{"formula": "AuAg4Sn", "case": "thin film exposing the (010) face, ca. 9 Å thick, in the ordered crystal's own setting, outermost Sn sites occupied by In", "xc": "PBEsol+D3", "density of states within about 0.2 eV of the Fermi energy [states/eV per atom]": 0.393}
{"formula": "Sc3RhCu2", "case": "thin film exposing the (10-10) face, approximately 8 Å thick, {211} in cubic notation", "xc": "HSE", "density of states within about 0.2 eV of the Fermi energy [states/eV per atom]": 0.640}
{"formula": "Ca2LaZn2Ga2 (11-20)", "sg": "R-3m, No. 166", "case": "4.4 Å slab", "xc": "HSE", "density of states within about 0.2 eV of the Fermi energy [states/eV per atom]": 0.551}
{"formula": "Pd6AuIn8 (11-20)", "sg": "R-3, No. 148", "case": "7.8 Å slab", "xc": "r²SCAN", "density of states within about 0.2 eV of the Fermi energy [states/eV per atom]": 0.402}
{"formula": "Ta2NbW5 (100)", "sg": "I4/mmm, No. 139", "case": "9.0 Å slab", "xc": "HSE12s", "remark": "doubtful", "density of states within about 0.2 eV of the Fermi energy [states/eV per atom]": 0.474}
{"formula": "Ta2Al", "sg": "I4/mcm", "case": "(101) surface, 9.9 Å film", "xc": "r2SCAN+SOC", "density of states within about 0.2 eV of the Fermi energy [states/eV per atom]": 0.796}
{"formula": "Hf4SiP (101)", "sg": "P4/mcc, No. 124", "case": "8.1 Å slab", "xc": "MVS", "density of states within about 0.2 eV of the Fermi energy [states/eV per atom]": 0.540}
{"formula": "Au8Al", "sg": "I4/mmm, No. 139", "xc": "HSEsol", "density of states within about 0.2 eV of the Fermi energy [states/eV per atom]": 0.254}
{"formula": "Ni2AuIn (100)", "sg": "I-4m2, No. 119", "case": "3.8 Å slab", "xc": "HSE", "density of states within about 0.2 eV of the Fermi energy [states/eV per atom]": 0.269, "spin polarisation of the electronic states near the Fermi level [%]": 2.50, "largest local spin magnetic moment μ_spin [μB]": 0.952}
{"formula": "Ta3Mo (101)", "sg": "P4/nmm, No. 129", "case": "9.4 Å slab", "xc": "GGA-PBEsol", "density of states within about 0.2 eV of the Fermi energy [states/eV per atom]": 0.943}
{"formula": "YCuP (11-20)", "sg": "P-6m2, No. 187", "case": "9.7 Å slab", "xc": "r2SCAN+SOC", "density of states within about 0.2 eV of the Fermi energy [states/eV per atom]": 0.563}
{"formula": "Sr6Pt2Au", "sg": "P-31m, No. 162", "xc": "HSE", "density of states within about 0.2 eV of the Fermi energy [states/eV per atom]": 0.439}
{"formula": "Pt4NiAg (101)", "sg": "P4/mmm, No. 123", "case": "10.7 Å slab", "xc": "HSE", "density of states within about 0.2 eV of the Fermi energy [states/eV per atom]": 0.371, "spin polarisation of the electronic states near the Fermi level [%]": -10.85, "largest local spin magnetic moment μ_spin [μB]": 1.478}
{"formula": "CaLa2Zn", "sg": "P4mm", "case": "(110) surface, 7.7 Å film", "xc": "GGA-PBEsol", "density of states within about 0.2 eV of the Fermi energy [states/eV per atom]": 1.199}
{"formula": "VCrFe (100)", "sg": "P4/nmm, No. 129", "case": "7.1 Å slab", "xc": "TM", "remark": "doubtful", "density of states within about 0.2 eV of the Fermi energy [states/eV per atom]": 0.876, "spin polarisation of the electronic states near the Fermi level [%]": -11.98, "largest local spin magnetic moment μ_spin [μB]": 2.642}
{"formula": "BaAuGa2", "sg": "Cmcm", "case": "(001) surface, 3.6 Å film", "xc": "GGA-PBEsol", "density of states within about 0.2 eV of the Fermi energy [states/eV per atom]": 1.066}
{"formula": "TaRh5Ga4", "sg": "P4/mmm, No. 123", "xc": "r2SCAN+SOC", "density of states within about 0.2 eV of the Fermi energy [states/eV per atom]": 0.327}
{"formula": "Ta4ZnGaC2", "sg": "P-6m2, No. 187", "xc": "optB88-vdW", "density of states within about 0.2 eV of the Fermi energy [states/eV per atom]": 0.352}
{"formula": "Hf3SiN", "sg": "Cmcm, No. 63", "xc": "GGA-PBEsol", "density of states within about 0.2 eV of the Fermi energy [states/eV per atom]": 0.379, "Hill-averaged shear modulus GH [GPa]": 108.2, "VRH Young's modulus [GPa]": 272.2, "Poisson's ratio (Voigt–Reuss–Hill average)": 0.258, "longitudinal wave velocity of the polycrystalline aggregate [km/s]": 5.182, "transverse sound velocity vt of the polycrystalline aggregate [km/s]": 2.961}
{"formula": "HfTi2Te6", "sg": "P-31m, No. 162", "case": "two-dimensional crystal, 2L", "xc": "SCAN+rVV10", "density of states within about 0.2 eV of the Fermi energy [states/eV per atom]": 0.389}
{"formula": "Ru2NiAl2 (110)", "sg": "I4mm, No. 107", "case": "8.3 Å slab", "xc": "HSE", "density of states within about 0.2 eV of the Fermi energy [states/eV per atom]": 0.446}
{"formula": "AlSnS2", "sg": "R-3m", "case": "(11-20) surface, 8.6 Å film", "xc": "HSE", "density of states within about 0.2 eV of the Fermi energy [states/eV per atom]": 0.166}
{"formula": "Ta2Mn (001)", "sg": "I4/mmm, No. 139", "case": "19.3 Å slab", "xc": "HSE03", "density of states within about 0.2 eV of the Fermi energy [states/eV per atom]": 0.465}
{"formula": "ThCr2Si2-type RbCo2Se2", "sg": "I4/mmm", "experiment": "ordered moment = 0.59 μB (single crystal, for Co, SQUID-VSM magnetisation)", "xc": "r²SCAN", "density of states within about 0.2 eV of the Fermi energy [states/eV per atom]": 0.531, "spin polarisation of the electronic states near the Fermi level [%]": -65.82, "largest local spin magnetic moment μ_spin [μB]": 2.231}
{"formula": "SrPdNiGa5", "sg": "Imm2", "case": "(010) surface, 10.7 Å film", "xc": "GGA-PBEsol", "density of states within about 0.2 eV of the Fermi energy [states/eV per atom]": 0.502}
{"formula": "RhIn2", "case": "(10-10) film, about 13 Å thick, with Ga for the outermost In", "xc": "r²SCAN", "density of states within about 0.2 eV of the Fermi energy [states/eV per atom]": 0.442}
{"formula": "Ti4MoC4", "sg": "I4/m, No. 87", "xc": "GGA-PBEsol", "density of states within about 0.2 eV of the Fermi energy [states/eV per atom]": 0.454}
{"formula": "YIrPtSi2", "sg": "P4/nmm", "case": "(100) surface, 8.2 Å film", "xc": "HSE12", "density of states within about 0.2 eV of the Fermi energy [states/eV per atom]": 0.381}
{"formula": "HfAuIn (001)", "sg": "Cmcm, No. 63", "case": "6.8 Å slab", "xc": "GGA-PBEsol", "density of states within about 0.2 eV of the Fermi energy [states/eV per atom]": 0.675}
{"formula": "La3FeGa3Ge2", "sg": "P-62m", "xc": "GGA-PBEsol", "density of states within about 0.2 eV of the Fermi energy [states/eV per atom]": 0.539, "Hill-averaged shear modulus GH [GPa]": 44.38, "VRH Young's modulus [GPa]": 111.9, "C11 [GPa]": 109.1, "C12 [GPa]": 49.06, "C13 [GPa]": 60.62}
{"formula": "Au3Ag2In (100)", "sg": "Pmmn, No. 59", "case": "9.6 Å slab", "xc": "HSE", "density of states within about 0.2 eV of the Fermi energy [states/eV per atom]": 0.269}
{"formula": "ZrAuCu", "case": "thin film exposing the (100) face, around 8 Å in thickness", "xc": "HSE", "density of states within about 0.2 eV of the Fermi energy [states/eV per atom]": 0.368}